{"formula": "CsTl2NbSe4", "sg": "I-42m", "xc": "DFT (r2SCAN)", "formation energy from the elements [eV/atom]": -0.94}
{"formula": "MoNb2Ta5C8", "sg": "Pm", "xc": "DFT (PBEsol)", "mean atomic volume [Å³/atom]": 11.2}
{"formula": "HfNb2B4", "sg": "Immm", "case": "neutral Hf-on-Nb antisite, 35-atom cell, from the pure elements", "xc": "hybrid DFT (HSE06)", "remark": "doubtful: it includes the strain energy of another functional's geometry", "ΔEf [eV]": 0.08}
{"formula": "AgMgCl3", "sg": "R-3", "case": "(11-20) slab, 9.7 Å thin film", "xc": "r2SCAN+D4", "theoretical energy gap [eV]": 3.42}
{"formula": "SnPbSeTe", "sg": "Pmm2", "case": "bismuth on the tellurium site (Bi(Te)) (next to 4 Pb and 2 Sn), on 1 of 8 sublattice sites", "xc": "DFT (r2SCAN)", "theoretical gap between the highest occupied and lowest unoccupied levels [eV]": 0.000}
{"formula": "In2Au", "sg": "I4/mcm", "xc": "DFT (r2SCAN)", "mean atomic volume [Å³/atom]": 22.2, "observed": "In2Au (Fm-3m): volume 22.91 Å³/atom (diffraction)"}
{"formula": "NiCo3V2Si6", "sg": "R3m", "case": "neutral vacant silicon site (Va(Si)) (site 3 of 6), cell size N_atoms = 36", "xc": "DFT (r2SCAN)", "mean outward displacement of first-shell atoms from the defect site [Å]": -0.104, "displacement d_max of the most displaced host atom [Å]": 0.218}
{"formula": "HfTiS2Se2", "sg": "Pm", "case": "sheet, 1 layer", "xc": "HSE06+D3", "cleavage energy [J/m²]": 0.23}
{"formula": "PbAgSm", "sg": "P6_3mc", "case": "(10-10) slab, 8.5 Å thin film", "xc": "DFT (PBEsol)", "mean nearest-neighbour (NN) spacing [Å]": 2.994, "geometric slab thickness excluding atomic radii [Å]": 7.219, "smallest interatomic separation [Å]": 2.855}
{"formula": "Zr3C", "sg": "R-3m", "xc": "hybrid DFT (HSE06)", "theoretical energy gap [eV]": 0.00}
{"formula": "Sn4Ir3", "case": "(10-11) film, ~7 Å thick", "xc": "hybrid DFT (HSE06)", "theoretical energy gap [eV]": 0.00}
{"formula": "Cs3SO4F", "sg": "P-43m", "case": "neutral interstitial hydrogen atom (H(i)), cell size N_atoms = 36", "xc": "hybrid DFT (HSE06)", "theoretical largest spacing between adjacent energy levels near the Fermi level [eV]": 4.632, "theoretical gap between the highest occupied and lowest unoccupied levels [eV]": 4.632, "total magnetization of the cell [μ_B]": 1}